3C-SiC (F-43m), +4.5% biaxial strain in the (110) plane / DFT (LDA) / average volume per atom 10.9 Å^3/atom [experimental value: unstrained SiC (F-43m): volume 10.35 Å³/atom (diffraction)]
PbCl₂ (lead chloride) (Fm-3m) / PET-OMAD-S (machine-learned potential) (remark: without LO-TO splitting) / top zone-centre optical mode 172 cm-1
SrSnTe2 (P4/mmm) / DFT-PBEsol / θD from elastic constants 197.8 K
ZnSe (zinc selenide), at 0.5 GPa / DFT-PBEsol / hole effective mass (harmonic mean over directions) 0.222 mₑ [experimental value: ZnSe (zincblende, F-43m) at ambient pressure: hole mass 0.6 m_e (300 K)]